First-principles data

crystal; space group; system; theory; theoretical largest energy gap near the Fermi level [eV]; theoretical E_LUMO − E_HOMO [eV]; measured
spinel CdGa2O4; Fd-3m; neutral Cd vacancy, 28-atom cell; DFT-PBEsol; 1.595; 0.000; undoped CdGa2O4 (Fd-3m): band gap 3.5 eV (powder, diffuse reflectance)
MgO; Fm-3m; neutral O interstitial, 54-atom cell; DFT-PBE; 4.483; 4.483; undoped MgO (rock-salt, Fm-3m): band gap 7.8 eV (approximate)
N7Sc4Y3; R3m; Al incorporated on the Sc sublattice (site 2 of 4), 1 in 12; PBE0; 1.622; 1.622; -
ordered Ge0.125Si0.875C; P3m1; Ga incorporated on the Si sublattice (site 6 of 7), 4.76% Ga; DFT-HSE06; 2.545; 0.000; -
BaSrF4; R-3m; Y substituting for Ba, 1 in 4; WC; 5.912; 0.000; -
Ca2GeO4 (dicalcium germanate); P21/c; -; optB88-vdW; 4.085; 4.085; -
ordered In1.5Al0.5O3; R3; neutral interstitial Li atom, 40-atom cell; DFT-PBE; 1.800; 0.000; -
rhombohedral caesium germanium iodide; -; S incorporated on the I sublattice, 16.7% S; DFT-PBEsol; 0.511; 0.000; undoped CsGeI3 (R3m): band gap 1.6 eV
GaIn3Se3Te; P3m1; -; DFT-HSE06; 0.819; 0.819; -
ordered PbS0.8Se0.2; C2/m; neutral vacant Pb site (site 1 of 3), 30-atom cell; DFT-PBEsol; 0.423; 0.000; -
La5O9Y; P3m1; neutral vacant O site (site 2 of 9), 45-atom cell; DFT-PBEsol; 2.874; 0.725; -
rutile-type nickel difluoride; -; -; SCAN; 3.205; 3.205; band gap 9.0 eV
SSeTi; -; neutral vacant Se site in a sheet, 36-atom cell; DFT-PBE; 0.231; 0.000; -
Al2InGaO6; P-3m1; -; DFT (LDA); 2.401; 2.401; -
alpha-sodium metaaluminate; R-3m; -; PBE0@PBE; 7.181; 7.181; -
ordered Ge0.5Si0.5O2; I41md; -; revPBE; 3.092; 3.092; -